Calculated properties

compound  symmetry  case  functional  remark  result  measured
PtCuNi  F-43m  -  PET-OMat-S (machine-learned potential)  without LO-TO splitting  top optical phonon 259 cm⁻¹  -
TaSi2C3  P3m1  -  SevenNet-0 (machine-learned potential)  -  lowest optical phonon at the zone centre (negative if imaginary) 48.26 cm⁻¹  -
Ge₂HfTi  R-3m, No. 166  -  LDA (VWN)  -  calculated band gap 0.00 eV  -
As₂Ga₄NP  Amm2, No. 38  Imm2 configuration, 50% heteroatomic pairs  PET-OMat-S (machine-learned potential)  -  energy relative to the Amm2 order -0.383 meV/atom  -
GeSi₇Sn₂  Cm, No. 8  biaxially strained by +2% in the (010) plane  HSE06@PBE  -  calculated band gap 0.69 eV  -
AlInO₃  Pm-3m, No. 221  under 3 GPa pressure  r²SCAN  -  density of states within about 0.2 eV of the Fermi level 0.174 states/eV per atom  -
BaZnOS  Cmcm  -2% uniaxial strain along [100]  GGA-PBEsol  -  volume 18.8 Å³ per atom  unstrained BaZnOS (Cmcm): volume 19.47 Å³/atom (240 K, diffraction)
TiAl2  Cmmm  -0.75% biaxial strain in the (001) plane  GGA-PBEsol  -  density of states within about 0.2 eV of the Fermi level 0.425 states/eV per atom; energy relative to the unstrained cell 1.384 meV/atom; mean in-plane stress, positive in tension -1.772 GPa  -
wurtzite AsIn  P6₃mc, No. 186  -  r²SCAN+D4  -  calculated smallest direct gap 0.189 eV  AsIn (wurtzite, P63mc): band gap 0.44 eV (nanostructure, 300 K, polarized photocurrent spectroscopy)
Ca₃N₄SrZn₂  Amm2, No. 38  +1.5% (001) biaxial strain, out-of-plane dimension fixed  GGA-PBEsol  doubtful  mean electron mass 1.31 electron masses  -
N₅Nb₃TaV  R3m, No. 160  -  PET-MAD-S 1.6 (machine-learned potential)  -  volume 10.4 Å³ per atom  -
SnTa₃  Pm-3n, No. 223  -  GGA-PBEsol  -  energy of formation -0.09 eV per atom  -